tetragonal TlAlF4 in P4/mmm, No. 123 was studied in PBEsol, where its computed smallest direct gap equals 4.272 eV.
Within LDA, trigonal HfTe2 in P-3m1, No. 164 is found to have a density of states within about 0.2 eV of the Fermi level of 0.303 states/eV per atom and a mean Fermi velocity of 5.529 10⁵ m/s.
NiSe in P42/mmc (+1.5% uniaxial strain along [001]) was studied in PBEsol, where its volume equals 18 Å³ per atom. Experiment gives unstrained NiSe (P63/mmc) a volume of 15.55 Å³/atom (diffraction).
Within PET-MAD-S 1.6 (machine-learned potential), orthorhombic ordered In0.5Al0.5P0.5As0.5 in Pmm2, No. 25 (same cell size and shape as InAlPSb) is found to have a bulk modulus of 42 GPa.
Within PBE, tetragonal Rb2PbSnI6 in P4/mmm, No. 123 (remark: without LO-TO splitting) is found to have a highest zone-center phonon frequency of 110 cm⁻¹.
orthorhombic BaTiO3 in Amm2, No. 38 ((001) biaxial strain, ε = +1.2%) was studied in PBEsol, where its computed band gap equals 2.1 eV. Experimentally, BaTiO3 (P4mm) has a band gap of 3.3 eV (n-type).
tetragonal CoRuSn4 in P4/mmm, No. 123 was studied in r2SCAN+rVV10 (remark: doubtful: it includes the strain energy of another functional's geometry), where its formation energy equals 0.0 eV per atom.
Within PBE+D3(BJ), trigonal Ga5AlAs6 in P3m1, No. 156 (uniaxially strained by +0.8% along [1-100]) (remark: doubtful: the gap is so narrow that the bands may be inverted) is found to have a hole mass (harmonic mean over directions) of 0.045 m_e.
rhombohedral ordered Mg0.25Cd0.125Zn0.625O in R3m, No. 160 was studied in SevenNet-0 (machine-learned potential), where its lowest optical phonon at the zone centre (negative if imaginary) equals 31.71 cm⁻¹.
Within LDA, monoclinic Ge6SSe3Te2 in Pm, No. 6 is found to have a volume of 22 Å³ per atom.
Within MACE-MPA-0 (machine-learned potential), trigonal ordered Sn0.75Si0.25O2 in P3m1, No. 156 is found to have a formation energy of -1.7 eV per atom.
wurtzite AlSb was studied in PBEsol (remark: without LO-TO splitting), where its highest zone-center phonon frequency equals 319 cm⁻¹. In experiments on AlSb (F-43m), the highest zone-centre phonon is 319 cm⁻¹ (infrared reststrahlen reflectivity).